First-principles data

Experimentally, LaGaO3 (Pnma) has a band gap of 4.4 eV. Experimentally, LaGaO3 (orthorhombic perovskite, Pnma) has a band gap of 4.4 eV.
Task: estimate the GW (G₀W₀@r2SCAN) result for LaGaO3 in I4/mcm.
Answer: calculated least direct gap 5.54 eV, quasiparticle weight at valence top 0.78, quasiparticle weight at conduction bottom 0.84, calculated band gap with spin-orbit coupling 5.28 eV and calculated least direct gap with spin-orbit coupling 5.54 eV

Task: estimate the r2SCAN+rVV10 shifted to the HSE06 gap result for AmBrCl2 in Pm.
Answer: refractive index at 589 nm (at 30° from a) 2.17, refractive index at 589 nm (at 59° from c) 2.25 and refractive index at 589 nm (along b) 2.54